Simulation summary

Zn6Ba (Cmmm)
functional: the learned potential PET-MAD, at its own relaxed structure and not DFT's
MLIP-relaxed volume: 19.31 Å3/atom
MLIP formation energy (MLIP-relaxed structures): -0.190 eV atom⁻¹
formation energy with respect to competing phases, with relaxations and energies from the same ML interatomic potential: 72 meV/atom

W5Sc2N10 (Pm)
functional: the learned potential PET-OMATPES, at its own relaxed structure and not DFT's
MLIP-relaxed volume: 15.62 Å3/atom
MLIP formation energy (MLIP-relaxed structures): -0.449 eV atom⁻¹
formation energy with respect to competing phases, with relaxations and energies from the same ML interatomic potential: 425 meV/atom

Zr3N4 (Cmcm)
functional: the learned potential PET-MAD, at its own relaxed structure and not DFT's
MLIP-relaxed volume: 12.21 Å3/atom
MLIP formation energy (MLIP-relaxed structures): -1.806 eV atom⁻¹
formation energy with respect to competing phases, with relaxations and energies from the same ML interatomic potential: 18 meV/atom
observed: Zr3N4 (I-43d): volume = 10.94 Å³/atom (diffraction)

Y6CdO10 (R3)
functional: the learned potential PET-MAD, at its own relaxed structure and not DFT's
MLIP-relaxed volume: 15.44 Å3/atom
MLIP formation energy (MLIP-relaxed structures): -3.448 eV atom⁻¹
formation energy with respect to competing phases, with relaxations and energies from the same ML interatomic potential: 138 meV/atom

In2RuSe4 (P21/c)
functional: the learned potential PET-MAD, at its own relaxed structure and not DFT's
MLIP-relaxed volume: 23.30 Å3/atom
MLIP formation energy (MLIP-relaxed structures): -0.505 eV atom⁻¹
formation energy with respect to competing phases, with relaxations and energies from the same ML interatomic potential: 116 meV/atom

Zn3GdO4 (P-1)
functional: the learned potential PET-OMATPES, at its own relaxed structure and not DFT's
MLIP-relaxed volume: 13.41 Å3/atom
MLIP formation energy (MLIP-relaxed structures): -2.077 eV atom⁻¹
formation energy with respect to competing phases, with relaxations and energies from the same ML interatomic potential: 105 meV/atom

copper(I) fluoride (P3_121)
functional: the learned potential PET-MAD, at its own relaxed structure and not DFT's
MLIP-relaxed volume: 13.41 Å3/atom
MLIP formation energy (MLIP-relaxed structures): -1.053 eV atom⁻¹
formation energy with respect to competing phases, with relaxations and energies from the same ML interatomic potential: 223 meV/atom

Bi2MoO6 (P2/c)
functional: the learned potential PET-MAD, at its own relaxed structure and not DFT's
MLIP-relaxed volume: 15.08 Å3/atom
MLIP formation energy (MLIP-relaxed structures): -1.654 eV atom⁻¹
formation energy with respect to competing phases, with relaxations and energies from the same ML interatomic potential: 94 meV/atom
observed: Bi2MoO6 (Pca21): volume = 13.64 Å³/atom (diffraction)

Ag2RhHfO5 (P21)
functional: the learned potential PET-MAD, at its own relaxed structure and not DFT's
MLIP-relaxed volume: 12.74 Å3/atom
MLIP formation energy (MLIP-relaxed structures): -1.567 eV atom⁻¹
formation energy with respect to competing phases, with relaxations and energies from the same ML interatomic potential: 69 meV/atom

Ga2Sr2Te5 (Pbca)
functional: the learned potential PET-MAD, at its own relaxed structure and not DFT's
MLIP-relaxed volume: 33.30 Å3/atom
MLIP formation energy (MLIP-relaxed structures): -1.140 eV atom⁻¹
formation energy with respect to competing phases, with relaxations and energies from the same ML interatomic potential: 28 meV/atom

Sc2SrSiO6 (C2/c)
functional: the learned potential PET-MAD, at its own relaxed structure and not DFT's
MLIP-relaxed volume: 13.73 Å3/atom
MLIP formation energy (MLIP-relaxed structures): -3.375 eV atom⁻¹
formation energy with respect to competing phases, with relaxations and energies from the same ML interatomic potential: 205 meV/atom

W3Ge2 (P-3m1)
functional: the learned potential PET-MAD, at its own relaxed structure and not DFT's
MLIP-relaxed volume: 19.62 Å3/atom
MLIP formation energy (MLIP-relaxed structures): 0.117 eV atom⁻¹
formation energy with respect to competing phases, with relaxations and energies from the same ML interatomic potential: 117 meV/atom

ZrSi2N4 (P2_1)
functional: the learned potential PET-MAD, at its own relaxed structure and not DFT's
MLIP-relaxed volume: 11.47 Å3/atom
MLIP formation energy (MLIP-relaxed structures): -1.275 eV atom⁻¹
formation energy with respect to competing phases, with relaxations and energies from the same ML interatomic potential: 180 meV/atom

Mo3C (Cmcm)
functional: the learned potential PET-MAD, at its own relaxed structure and not DFT's
MLIP-relaxed volume: 12.92 Å3/atom
MLIP formation energy (MLIP-relaxed structures): 0.149 eV atom⁻¹
formation energy with respect to competing phases, with relaxations and energies from the same ML interatomic potential: 243 meV/atom

CuAg3PO4 (P2_1/c)
functional: the learned potential PET-MAD, at its own relaxed structure and not DFT's
MLIP-relaxed volume: 13.28 Å3/atom
MLIP formation energy (MLIP-relaxed structures): -1.090 eV atom⁻¹
formation energy with respect to competing phases, with relaxations and energies from the same ML interatomic potential: 37 meV/atom

Ba2Y2S5 (Cmc21)
functional: the learned potential PET-MAD, at its own relaxed structure and not DFT's
MLIP-relaxed volume: 29.53 Å3/atom
MLIP formation energy (MLIP-relaxed structures): -2.349 eV atom⁻¹
formation energy with respect to competing phases, with relaxations and energies from the same ML interatomic potential: 149 meV/atom

Ni2CoP2 (Pmma)
functional: the learned potential PET-OMATPES, at its own relaxed structure and not DFT's
MLIP-relaxed volume: 13.20 Å3/atom
MLIP formation energy (MLIP-relaxed structures): -0.375 eV atom⁻¹
formation energy with respect to competing phases, with relaxations and energies from the same ML interatomic potential: 136 meV/atom

Sc2Si3 (Pmmn)
functional: the learned potential PET-MAD, at its own relaxed structure and not DFT's
MLIP-relaxed volume: 17.43 Å3/atom
MLIP formation energy (MLIP-relaxed structures): -0.654 eV atom⁻¹
formation energy with respect to competing phases, with relaxations and energies from the same ML interatomic potential: 45 meV/atom

Ni2Mg2La2N5 (P-3m1)
functional: the learned potential PET-OMATPES, at its own relaxed structure and not DFT's
MLIP-relaxed volume: 16.24 Å3/atom
MLIP formation energy (MLIP-relaxed structures): -0.658 eV atom⁻¹
formation energy with respect to competing phases, with relaxations and energies from the same ML interatomic potential: 193 meV/atom

AuO (C2/m)
functional: the learned potential PET-MAD, at its own relaxed structure and not DFT's
MLIP-relaxed volume: 16.24 Å3/atom
MLIP formation energy (MLIP-relaxed structures): -0.075 eV atom⁻¹
formation energy with respect to competing phases, with relaxations and energies from the same ML interatomic potential: 48 meV/atom

AuCu2O3 (P4_2/mmc)
functional: the learned potential PET-MAD, at its own relaxed structure and not DFT's
MLIP-relaxed volume: 12.01 Å3/atom
MLIP formation energy (MLIP-relaxed structures): -0.417 eV atom⁻¹
formation energy with respect to competing phases, with relaxations and energies from the same ML interatomic potential: 121 meV/atom

nickel molybdate (P312)
functional: the learned potential PET-OMATPES, at its own relaxed structure and not DFT's
MLIP-relaxed volume: 10.29 Å3/atom
MLIP formation energy (MLIP-relaxed structures): -1.756 eV atom⁻¹
formation energy with respect to competing phases, with relaxations and energies from the same ML interatomic potential: 64 meV/atom
observed: NiMoO4 (C2/m): formation enthalpy = -251.3 kcal/mol (298 K)

HfMg2O4 (P4_122)
functional: the learned potential PET-MAD, at its own relaxed structure and not DFT's
MLIP-relaxed volume: 11.67 Å3/atom
MLIP formation energy (MLIP-relaxed structures): -3.289 eV atom⁻¹
formation energy with respect to competing phases, with relaxations and energies from the same ML interatomic potential: 49 meV/atom

Zn3Ge3N2 (P1)
functional: the learned potential PET-MAD, at its own relaxed structure and not DFT's
MLIP-relaxed volume: 14.93 Å3/atom
MLIP formation energy (MLIP-relaxed structures): -0.039 eV atom⁻¹
formation energy with respect to competing phases, with relaxations and energies from the same ML interatomic potential: 134 meV/atom

MoIn2O6 (P-31m)
functional: the learned potential PET-MAD, at its own relaxed structure and not DFT's
MLIP-relaxed volume: 11.77 Å3/atom
MLIP formation energy (MLIP-relaxed structures): -1.825 eV atom⁻¹
formation energy with respect to competing phases, with relaxations and energies from the same ML interatomic potential: 141 meV/atom

TiLa3O6 (Cm)
functional: the learned potential PET-MAD, at its own relaxed structure and not DFT's
MLIP-relaxed volume: 15.09 Å3/atom
MLIP formation energy (MLIP-relaxed structures): -3.507 eV atom⁻¹
formation energy with respect to competing phases, with relaxations and energies from the same ML interatomic potential: 97 meV/atom

Mg3N2 (R-3c)
functional: the learned potential PET-MAD, at its own relaxed structure and not DFT's
MLIP-relaxed volume: 11.99 Å3/atom
MLIP formation energy (MLIP-relaxed structures): -0.863 eV atom⁻¹
formation energy with respect to competing phases, with relaxations and energies from the same ML interatomic potential: 61 meV/atom
observed: Mg3N2 (Ia-3): formation enthalpy = -461.2 kJ/mol (298 K)

BeP2 (I41/amd)
functional: the learned potential PET-MAD, at its own relaxed structure and not DFT's
MLIP-relaxed volume: 15.94 Å3/atom
MLIP formation energy (MLIP-relaxed structures): -0.341 eV atom⁻¹
formation energy with respect to competing phases, with relaxations and energies from the same ML interatomic potential: 59 meV/atom

arsenic trisulfide (Pc)
functional: the learned potential PET-MAD, at its own relaxed structure and not DFT's
MLIP-relaxed volume: 27.98 Å3/atom
MLIP formation energy (MLIP-relaxed structures): -0.138 eV atom⁻¹
formation energy with respect to competing phases, with relaxations and energies from the same ML interatomic potential: 21 meV/atom
observed: As2S3 (P21/c): volume = 23.14 Å³/atom (diffraction); As2S3 (orpiment, P21/c): formation enthalpy = -88.7 kJ/mol (single crystal, 298 K)

Cu4P (Cmmm)
functional: the learned potential PET-MAD, at its own relaxed structure and not DFT's
MLIP-relaxed volume: 12.67 Å3/atom
MLIP formation energy (MLIP-relaxed structures): -0.008 eV atom⁻¹
formation energy with respect to competing phases, with relaxations and energies from the same ML interatomic potential: 54 meV/atom

VLaF7 (Pmmn)
functional: the learned potential PET-OMATPES, at its own relaxed structure and not DFT's
MLIP-relaxed volume: 12.82 Å3/atom
MLIP formation energy (MLIP-relaxed structures): -3.693 eV atom⁻¹
formation energy with respect to competing phases, with relaxations and energies from the same ML interatomic potential: 25 meV/atom

SrRu2Sb2 (I4/mmm)
functional: the learned potential PET-MAD, at its own relaxed structure and not DFT's
MLIP-relaxed volume: 22.77 Å3/atom
MLIP formation energy (MLIP-relaxed structures): -0.496 eV atom⁻¹
formation energy with respect to competing phases, with relaxations and energies from the same ML interatomic potential: 59 meV/atom